First-principles data

* HfGa [P-6m2]: LAK density of states within about 0.2 eV of the Fermi energy 0.955 states/eV per atom, average Fermi velocity 4.143 10⁵ m/s
* HfGeSi₂O₈ [I4̄m2], biaxially strained by -3% in the (001) plane: MACE-MPA-0 (machine-learned potential) E_strain 24.23 meV/atom, mean in-plane normal stress in the tension-positive convention -13.33 GPa
* MoW₇ [C2/m], (001) biaxial strain, ε_∥ = +2.4%, ε_⊥ = 0: PET-OMAD-S (machine-learned potential) E_strain 34.93 meV/atom, mean in-plane normal stress in the tension-positive convention 14.16 GPa
* Ag₄Co [P1̄]: DFT (PBEsol) unit-cell parameter a 3.948 Å, unit-cell parameter b 4.850 Å, unit cell dimension c 4.852 Å, calculated density 10.50 g/cm³, mean nearest-neighbour distance 2.765 Å
* ZrHfO₄ [Pc], biaxially strained by -1.6% in the (001) plane: HSE06@PBE calculated minimum direct band gap 6.211 eV
* SnZrSe4 [I-4], +2% biaxial strain in the (001) plane: DFT (r2SCAN) average volume per atom 33.5 Å³/atom
* Ni₄CoSi₁₀ [I4/mmm]: PET-OMat-S (machine-learned potential) elastic stiffness coefficient c44 56.82 GPa, Poisson's ratio (Voigt–Reuss–Hill average) 0.360, v_L (polycrystal) 6.484 km/s, v_t (polycrystal) 3.031 km/s, Debye temperature Θ_D from the average sound velocity 430.5 K
* fergusonite NbYO₄: HSE06@PBE calculated E_gap 5.64 eV; vs measured: band gap 4.55 eV (monoclinic fergusonite, powder, UV-vis diffuse reflectance)
* Al₂InP₃ [P3m1]: DFT (PBEsol) bulk modulus 79 GPa
* AgMo [Cmmm], (010) biaxial strain, ε_∥ = +2.4%, ε_⊥ = 0: WC calculated E_gap 0.00 eV
* Ni₅Co₆Cu [P3m1]: DFT (PBE) average volume per atom 11.0 Å³/atom
* ZnMg₃O₄ [P3m1]: DFT (r2SCAN) calculated E_gap 2.69 eV
* Al4P3As [R3m], +1% uniaxial strain along [11-20], other dimensions held: PET-OMAD-S+D3(BJ) (machine-learned potential) E_strain 0.884 meV/atom, uniaxial stress σ (positive in tension) 1.399 GPa
* Pb₂CaPSb [P3m1]: DFT (PBE) elastic stiffness coefficient c33 31.54 GPa, elastic stiffness coefficient c44 5.82 GPa
* Mg₄SeTe₃ [P3m1], biaxially strained by +0.75% in the (0001) plane: DFT (PBE) lowest optical-branch frequency at the BZ center (negative for an imaginary mode) 32.01 cm-1, average ε_∞ 5.356
* Ti₂GaCuO₆ [P4/mmm]: PBEsol+U total magnetic moment per atom 0.02 μB/atom
* SnHfSr₂O₆ [P4/mmm]: DFT (r2SCAN) average volume per atom 13.6 Å³/atom
* MnCoS2 [R-3m], -1% uniaxial strain along [0001]: DFT-LDA total magnetic moment per atom 1.09 μB/atom
* Al₂Ga₂Ba [Imm2]: DFT (PBEsol) calculated density 4.892 g/cm³, mean nearest-neighbour distance 2.802 Å, unit-cell parameter a 4.504 Å, unit-cell parameter b 4.540 Å, unit cell dimension c 10.98 Å, ⟨d_NN⟩ (Ba site, 16-fold coordination) 3.505 Å
* rock-salt AgCl, +0.8% [001] uniaxial strain: DFT (PBE) calculated density 5.396 g/cm³, mean nearest-neighbour distance 2.794 Å, distance from silver to the closest atom in its first coordination shell 2.794 Å, maximum distance from Ag to its first-shell neighbors 2.825 Å, average transverse strain -0.320 %; vs measured: unstrained AgCl (halite type, Fm-3m): density 5.55 g/cm³ (X-ray density)
* Ni₆FeMn [P4/mmm], uniaxially strained by +1.6% along [001], zero transverse strain: PET-OMat-S (machine-learned potential) E_strain 2.146 meV/atom, uniaxial stress σ (positive in tension) 3.867 GPa
* BC₂As [Pmm2]: DFT (PBEsol) v_t (polycrystal) 6.444 km/s, Debye temperature Θ_D from the average sound velocity 1007 K
* NaCl-type LiI, at 1 GPa: DFT (PBEsol) total (electronic + ionic) dielectric constant 12.0; vs measured: LiI (Fm-3m) at ambient pressure: static permittivity 16.85
* TiZnCdSe₄ [I4̄], biaxially strained by +3% in the (001) plane: PET-OMAD-S (machine-learned potential) E_strain 6.930 meV/atom, mean in-plane normal stress in the tension-positive convention 1.396 GPa